Task: estimate the WC result for ZrPtAl (P-62m) (remark: doubtful: it relaxed to a cell whose proportions differ from the given one's by over 8%; without LO-TO splitting).
Answer: highest phonon wavenumber at q = 0 (without LO–TO splitting) 351 cm⁻¹

Task: estimate the DFT (r2SCAN) result for tetragonal Au2Ru3OsSc6 (No. 107).
Answer: formation energy from the elements -0.7 eV/atom

Q: What does DFT (r2SCAN) give for cubic antiperovskite Mg3NSb (+1.6% equibiaxial strain in (001))?
A: The V/N is 17 Å^3/atom.

Q: What does hybrid DFT (HSE06) give for LiIn2SbTe2 (I-4m2) (-0.75% biaxial strain in the (110) plane)?
A: The V/N is 34 Å^3/atom.

Task: estimate the DFT (r2SCAN) result for rhombohedral Cd4RbP2As (No. 166) (+0.5% equibiaxial strain in (0001)).
Answer: lowest optical phonon frequency at Γ (imaginary shown as negative) 36.58 cm⁻¹

Task: estimate the PET-OMAD-S (machine-learned potential) result for monoclinic BiAsTe3 (No. 11).
Answer: bulk modulus 27 GPa

Q: What does DFT-PBEsol give for tetragonal Ga2Mn2La (No. 139) (remark: not the ground state)?
A: The bulk modulus is 85 GPa.

Q: What does PBEsol0 give for α-cristobalite GeO2 (P41212)?
A: The computed band-gap energy is 6.1 eV.
As measured, GeO2 (rutile, P42/mnm) has a band gap of 4.68 eV (10 K, optical absorption).